Simulation summary

formula, space group, case, theory, calculated band gap [eV], experimental value
tetragonal Ir₅W₄Mg (110) surface, "P4/mmm, #123", film 7.9 angstroms in thickness, HSE06 hybrid DFT, 0.00, -
tetragonal HgAgPS₄, "I-4, #82", -, DFT-LDA, 1.39, HgAgPS4 (Pc): band gap = 2.63 eV (optical band gap)